compound; space group; system; theory; remark; result; experiment
CuCd2Al; Pm; -; PBE; doubtful: it includes the strain energy of another functional's geometry; formation energy from the elements 0.04 eV/atom; -
LiBiTi2O6; P4/mmm; -; HSE06; -; calculated band-gap energy 3.49 eV; -
RuCo2NiSi8; Cm; ε = +2% along [001], all other strain components zero; PBEsol; -; "nearest-neighbor distance averaged over all atoms 2.330 Å; minimum distance from Ru to its nearest neighbors 2.413 Å; d_max from Ru to its first coordination shell 2.463 Å"; -
Hf3VCN3; Amm2; [010], [001] shear strain component = +1.5%; PBE+rVV10L; -; calculated band-gap energy 0.00 eV; -
InGaAlSb3; Imm2; uniaxial strain ε = -0.5% along [001]; PET-MAD-S 1.6 (machine-learned potential); -; "strain energy 0.108 meV atom⁻¹; σ (uniaxial, tension positive) -0.219 GPa"; -
LaCu2; P6/mmm; -; r2SCAN+D4; -; "electronic DOS in a window of about ±0.2 eV centered on the Fermi energy 0.583 states/eV per atom; mean magnitude of the group velocity on the Fermi surface 5.706 10⁵ m/s"; -
ZrSSe; -; isolated sheet, strained +2% along both in-plane axes; SevenNet-0 (machine-learned potential); -; "strain energy 6.847 meV atom⁻¹; average in-plane stress σ2D (+ tensile, − compressive) 1.311 N/m"; -
LiCr2InF8; I422; (001) biaxial strain, ε = -1.2%; CHGNet 0.3.0 (machine-learned potential); -; "strain energy 1.404 meV atom⁻¹; average in-plane normal stress (+ tensile, − compressive) -1.471 GPa"; -
GaB3P4; P-43m; -; TPSS; -; conduction-band effective mass 0.24 m_0; -
InAlPSb; Pmm2; -; PET-OMAD-S+D3(BJ) (machine-learned potential); without LO-TO splitting; highest optical phonon frequency at Γ 396 cm^-1; -
Mg3P2; P-3m1; (0001) biaxial strain, ε = +0.5%; PET-OMat-S (machine-learned potential); -; "strain energy 0.441 meV atom⁻¹; average in-plane normal stress (+ tensile, − compressive) 0.715 GPa"; -
GeSn3O8; P2/m; -; PBEsol; -; mean atomic volume 11.4 Å³ per atom; -
Sr2RuNbO6; I4/m; -; revPBE; -; total magnetic moment per atom 0.10 μB/atom; -
zinc-blende GaAs; F-43m; uniaxial strain ε = +1.5% along [110]; bond-order (force field); -; mean atomic volume 22.9 Å³ per atom; unstrained GaAs (F-43m): volume = 22.59 Å³/atom (diffraction)
Sn3Si; P-4m2; uniaxial strain ε = +1.6% along [110]; MS2; -; "strain energy 1.381 meV atom⁻¹; σ (uniaxial, tension positive) 0.918 GPa"; -
Na2Cu2TeO6; C2/m; +1% uniaxial strain along [001]; PBEsol; -; total magnetic moment per atom 0.00 μB/atom; -